DFT results

PBEsol predicts that Bi3Sb (R3m) has a unit cell dimension a of 4.479 Å, a length of lattice vector c of 23.03 Å, a D_calc of 9.321 g/cc, a ⟨dNN⟩ of 3.041 Å, a minimum first-shell coordination distance d_min of Sb of 3.014 Å and a first-shell Sb bond distance (max.) of 3.377 Å.
PBE gives SrMn2O4 (No. 15) (+1% uniaxial strain along [100]) a unit cell dimension a of 8.582 Å, a lattice parameter b of 9.835 Å, a length of lattice vector c of 6.041 Å, a D_calc of 4.871 g/cc, a ⟨dNN⟩ of 1.983 Å and a minimum first-shell coordination distance d_min of Mn of 1.885 Å.
PBE gives MgSe (P63mc) a unit cell dimension a of 4.242 Å, a length of lattice vector c of 34.53 Å, a D_calc of 3.187 g/cc, a ⟨dNN⟩ of 2.594 Å and a shortest distance between magnesium and a neighbouring atom of 2.591 Å. As measured, MgSe (cubic) has a density of 4.2 g/cm³.
PBE+U gives Ba2MnSn2O7 (No. 113) a unit cell dimension a of 8.844 Å and a length of lattice vector c of 5.880 Å.
PBEsol predicts that TiVO4 (Pc) (-3% biaxial strain in the (010) plane) has a unit cell dimension a of 5.252 Å, a lattice parameter b of 4.716 Å, a length of lattice vector c of 5.237 Å, a D_calc of 4.605 g/cc, a ⟨dNN⟩ of 1.889 Å and a minimum first-shell coordination distance d_min of Ti of 1.922 Å.
PBEsol predicts that InGaSe2 (No. 123) (+4.5% biaxial strain in the (001) plane) has a unit cell dimension a of 4.152 Å, a length of lattice vector c of 5.479 Å, a D_calc of 6.022 g/cc, a ⟨dNN⟩ of 2.739 Å, a minimum first-shell coordination distance d_min of Se of 2.739 Å and a first-shell Se bond distance (max.) of 2.936 Å.
PBE+D3(BJ) gives Bi2TeSe (P3m1) (+0.5% uniaxial strain along [11-20]) a unit cell dimension a of 4.323 Å, a length of lattice vector c of 23.07 Å, a D_calc of 8.310 g/cc, a ⟨dNN⟩ of 3.015 Å, a minimum first-shell coordination distance d_min of Bi of 2.895 Å and a first-shell Bi bond distance (max.) of 3.366 Å.
PBE+D3(BJ) predicts that WMo3S7Te (No. 156) (+1% biaxial strain in the (0001) plane) has a unit cell dimension a of 3.221 Å, a length of lattice vector c of 24.52 Å, a D_calc of 6.209 g/cc, a ⟨dNN⟩ of 2.437 Å, a minimum first-shell coordination distance d_min of Te of 2.700 Å and a first-shell Te bond distance (max.) of 2.700 Å.
PBEsol gives HfSnO4 (No. 11) a unit cell dimension a of 5.437 Å, a lattice parameter b of 3.445 Å, a length of lattice vector c of 7.529 Å, a D_calc of 8.673 g/cc, a ⟨dNN⟩ of 2.038 Å and a lattice angle β of the conventional cell of 101.2 degrees.
PBEsol gives InGaPSb (Pmm2) (-1% biaxial strain in the (001) plane) a unit cell dimension a of 4.144 Å, a lattice parameter b of 4.211 Å, a length of lattice vector c of 6.089 Å, a D_calc of 5.271 g/cc, a ⟨dNN⟩ of 2.508 Å and a minimum first-shell coordination distance d_min of P of 2.432 Å.
PBE gives Ge5Si9 (No. 160) (+0.75% uniaxial strain along [0001]) a unit cell dimension a of 3.927 Å, a length of lattice vector c of 67.91 Å, a D_calc of 3.383 g/cc, a ⟨dNN⟩ of 2.400 Å, a minimum first-shell coordination distance d_min of Si of 2.375 Å and a first-shell Si bond distance (max.) of 2.440 Å.
PBE gives Ge3Si3N8 (No. 6) (+1.2% biaxial strain in the (100) plane) a unit cell dimension a of 7.873 Å, a lattice parameter b of 3.062 Å, a length of lattice vector c of 7.999 Å, a D_calc of 4.122 g/cc, a ⟨dNN⟩ of 1.785 Å and a minimum first-shell coordination distance d_min of Si of 1.747 Å.
PBEsol predicts that monoclinic CsHSO4 (-2.4% uniaxial strain along [100]) has a unit cell dimension a of 7.988 Å, a lattice parameter b of 5.872 Å, a length of lattice vector c of 10.98 Å, a D_calc of 3.404 g/cc, a ⟨dNN⟩ of 1.566 Å and a minimum first-shell coordination distance d_min of H of 1.077 Å. In the lab, CsHSO4 (P21/c) shows a = 8.214, b = 5.809, c = 10.984 Å (296 K, X-ray diffraction, on the paper's own axes). In the lab, unstrained CsHSO4 (P21/c) shows a density of 3.352 g/cm³ (289 K).
PBE+U gives Mg15Eu6Cd8C (Fm-3m) a unit cell dimension a of 14.54 Å.
PBEsol predicts that SnSi5 (No. 119) has a unit cell dimension a of 3.964 Å, a length of lattice vector c of 16.91 Å, a D_calc of 3.239 g/cc, a ⟨dNN⟩ of 2.404 Å, a minimum first-shell coordination distance d_min of Sn of 2.545 Å and a first-shell Sn bond distance (max.) of 2.545 Å.
PBE+U predicts that Na8Fe5O10 (Cm) has a unit cell dimension a of 8.443 Å, a lattice parameter b of 14.37 Å, a length of lattice vector c of 5.821 Å and a lattice angle β of the conventional cell of 111.4 degrees.
PBEsol predicts that W3Ge2Si4 (Fmm2) has a unit cell dimension a of 4.584 Å, a lattice parameter b of 13.75 Å, a length of lattice vector c of 7.948 Å, a D_calc of 10.72 g/cc, a ⟨dNN⟩ of 2.607 Å and a minimum first-shell coordination distance d_min of W of 2.594 Å.
PBE+U gives CsNi4F13 (No. 82) a unit cell dimension a of 8.702 Å and a length of lattice vector c of 7.963 Å.
PBEsol gives Hf3ZrO8 (No. 121) (-2% uniaxial strain along [001]) a unit cell dimension a of 5.047 Å, a length of lattice vector c of 10.08 Å, a D_calc of 9.761 g/cc, a ⟨dNN⟩ of 2.068 Å, a minimum first-shell coordination distance d_min of Hf of 2.064 Å and a first-shell Hf bond distance (max.) of 2.068 Å.
rev-vdW-DF2 predicts that PdSeS (Pca21) (+3% biaxial strain in the (010) plane) has a unit cell dimension a of 5.855 Å, a lattice parameter b of 6.726 Å, a length of lattice vector c of 5.946 Å, a D_calc of 6.168 g/cc, a ⟨dNN⟩ of 2.316 Å and a minimum first-shell coordination distance d_min of S of 2.267 Å.
r2SCAN predicts that GaAlSb2 (No. 26) has a unit cell dimension a of 4.342 Å, a lattice parameter b of 7.516 Å, a length of lattice vector c of 7.161 Å, a D_calc of 4.836 g/cc and a ⟨dNN⟩ of 2.660 Å.
PBE predicts that InGa2N3 (No. 146) (-2.4% biaxial strain in the (0001) plane) has a unit cell dimension a of 5.648 Å, a length of lattice vector c of 16.53 Å, a D_calc of 6.467 g/cc, a ⟨dNN⟩ of 1.977 Å, a minimum first-shell coordination distance d_min of Ga of 1.920 Å and a first-shell Ga bond distance (max.) of 2.047 Å.
PBE+D3(BJ) predicts that Ti2SSe3 (No. 156) has a unit cell dimension a of 3.448 Å, a length of lattice vector c of 11.60 Å, a D_calc of 5.070 g/cc and a ⟨dNN⟩ of 2.496 Å.
PBEsol predicts that gamma-Ca2SiO4 (+1.2% biaxial strain in the (010) plane) has a unit cell dimension a of 11.33 Å, a lattice parameter b of 6.658 Å, a length of lattice vector c of 5.132 Å, a D_calc of 2.955 g/cc, a ⟨dNN⟩ of 1.839 Å and a minimum first-shell coordination distance d_min of Si of 1.641 Å. In experiments on Ca2SiO4 (Pnma), a = 11.211, b = 6.753, c = 5.074 Å (diffraction, on the paper's own axes). In experiments on unstrained Ca2SiO4 (olivine, Pnma), the density is 2.969 g/cm³ (X-ray cell).